DFT results

| Compound | Space group | Case | Functional | Volume per atom [Å³ per atom] | measured |
|---|---|---|---|---|---|
| ordered Mg0.25Cd0.5Zn0.25S | R3m | - | DFT (PBEsol) | 22.8 | - |
| chalcopyrite zinc silicon arsenide | - | at 1.5 GPa | DFT (PBEsol) | 20.9 | - |
| zinc silicon nitride | I-42d | biaxially strained by +2.4% in the (001) plane | DFT (PBEsol) | 10.4 | - |
| Ti2PtAl3 | R-3m | - | DFT (r2SCAN) | 15.6 | - |
| MgGeSb2 | I-42d | - | DFT (PBEsol) | 31.1 | - |
| ZrSn2Se6 | R-3 | - | DFT-LDA | 24.6 | - |
| Re3Ga | Fm-3m | - | DFT (r2SCAN) | 14.5 | - |
| Cu3S2 | R32 | - | hybrid DFT (HSE06) | 15.6 | - |
| ordered Na0.5Li1.5SrO2 | Cm | - | DFT (PBEsol) | 12.8 | - |
| TiHg | P4/nmm | - | r2SCAN+D3(BJ)-ATM | 18.7 | TiHg (P4/mmm): volume = 18.29 Å³/atom (diffraction) |
| CaPtSiGe2 | I4mm | biaxially strained by +2.4% in the (110) plane | hybrid DFT (HSE06) | 19.4 | - |
| Hf2SnSe4Te2 | C2/m | - | rVV10 | 28.6 | - |
| MgScNi4 | F-43m | - | hybrid DFT (HSE06) | 13.1 | - |
| Mg3Cu6Al2Ga | C2/m | - | PET-OMAD-S (machine-learned potential) | 13.8 | - |
| germanium nitride | P31c | uniaxial [11-20] strain of +1.2% | MACE-MPA-0+D3(BJ) (machine-learned potential) | 12.7 | - |
| Ag2B | Immm | - | PET-MAD-S 1.6 (machine-learned potential) | 14.7 | - |